DFT results

When RhReAs₂Te₂ [P2₁] is calculated with r2SCAN+rVV10, the net spin moment is 0.00 Bohr magnetons per atom.
We ran DFT-r2SCAN on CsSbF₆ [R3̄] and found that its electronic part of the relative permittivity (ε_el) is 2.03, its lowest zone-centre optical mode frequency is 68 cm⁻¹ and its highest zone-centre vibrational frequency including the LO shift is 674 cm⁻¹.
We ran DFT-r2SCAN on ordered CuAs₁.₅P₀.₅ [R3̄] and found that its calculated band gap E_g is 0.00 eV.
When NOF₃ [P3̄m1] is calculated with r2SCAN+D4, the atomic volume is 14.3 Å^3/atom.
When Cu4TiSe4 [P-43m] is calculated with DFT-r2SCAN, the ε(0) is 10.6.
We ran r2SCAN, from the Fermi surface on Nb₆Cu₄Ga₃ [P2₁2₁2₁] and found that its direction-averaged plasma frequency is 1.29 eV.
We ran DFT-r2SCAN on Li₂MgIn [Fm3̄m] and found that its E_form is -0.27 eV per atom.
When Rb₂AuAs [Cmcm] is calculated with r2SCAN+rVV10, the atomic volume is 31.8 Å^3/atom.
When GaSeBr [Pmn21] is calculated with HSE06+D3, the net spin moment is 0.00 Bohr magnetons per atom.
We ran r2SCAN+rVV10 on CaAlGe [P6̄m2] and found that its density is 3.42 g cm⁻³, its cohesion energy is 3.87 eV per atom and its electronic DOS g(E_F) is 0.322 per eV per atom.
We ran DFT-HSE06 on CuI [Cmcm] and found that its calculated smallest valence-to-conduction band separation at the same k-point is 2.99 eV. Measurements on CuI (F-43m) find a band gap of 2.95 eV.
When CsScO₂ [R3m] is calculated with DFT-PBEsol (remark: without LO-TO splitting), the ω_max(Γ) is 494 cm⁻¹.
When AgTaS₃ [Cmcm] (element: S) is calculated with r2SCAN, initial state alone, the mean initial-state S 2p3/2 core-level binding energy is 161.49 eV and the span of 2p3/2 core-level energies over all sulfur sites without final-state effects is 0.04 eV.
We ran DFT-HSE06 on TlScO₂ [R3̄m] and found that its net spin moment is 0.00 Bohr magnetons per atom.
We ran PBEsol, harmonic on BaGa₂Te₄ [I422] (element: Ba) and found that its lowest q = 0 optical phonon frequency ω calculated with PBEsol (imaginary frequencies given as negative) is 27 cm⁻¹, its highest zone-centre vibrational frequency in PBEsol neglecting LO–TO splitting is 227 cm⁻¹, its lowest cell-doubling zone-boundary phonon frequency from PBEsol (imaginary frequencies given as negative) is 27 cm⁻¹, its most negative phonon frequency (PBEsol, 0 if no imaginary modes) is 0 cm⁻¹, its maximum lattice vibrational frequency at the PBEsol level is 230 cm⁻¹ and its average phonon wavenumber in GGA-PBEsol is 108 cm⁻¹.
When TiBrF₃ [Cmc2₁] is calculated with rev-vdW-DF2, the atomic volume is 18.6 Å^3/atom.